formula	space group	system	method	theoretical bandgap energy [eV]	expt.
titanium orthosilicate (TiSiO4)	#65	(010) surface, 6.3 Å thick film	DFT (PBEsol)	1.46	-
cadmium monoantimonide (CdSb)	#61	(001) surface, 13.1 Å thick film	DFT-LDA	0.38	bulk CdSb (Pbca): band gap = 0.46 eV (298 K)
ordered GaTe0.5Se0.5	#160	2D sheet, 3 monolayers	PBE0@PBE	1.71	GaTe0.5Se0.5 (alloy, monoclinic, C2/m): band gap = 1.8 eV (nanostructure, photoluminescence)
GeBi2Se2Te2	#25	-	HSE06 hybrid DFT	0.17	-
zinc-blende aluminium arsenide	#216	(110) surface, 12.2 Å thick film	HSE06 hybrid DFT	1.72	bulk AlAs (F-43m): band gap = 2.2 eV (298 K)
rock-salt tin antimonide	-	(001) surface, 6.1 Å thick film	DFT (PBEsol)	0.00	bulk SnSb (phase not stated): band gap = 0 eV (a metal, no gap)
P2Se3	P21/c	sheet, 2 layers	HSE06 hybrid DFT	2.43	-
IrScSi3	#107	(100) surface, 4.1 Å thick film	DFT (PBEsol)	0.00	-
TaNb2CN2	Imm2	(010) surface, 8.8 Å film	DFT-LDA	0.00	-
AlSe	C2/m	sheet, 4 layers	HSE06@PBE	2.01	-
SnSiO4	Pmn21	(100) surface, 8.9 Å film	r2SCAN meta-GGA	0.97	-
diboron trioxide (B2O3)	#167	2D sheet, 1 ML	rev-vdW-DF2	5.32	bulk B2O3 (amorphous): optical gap = 7.2 eV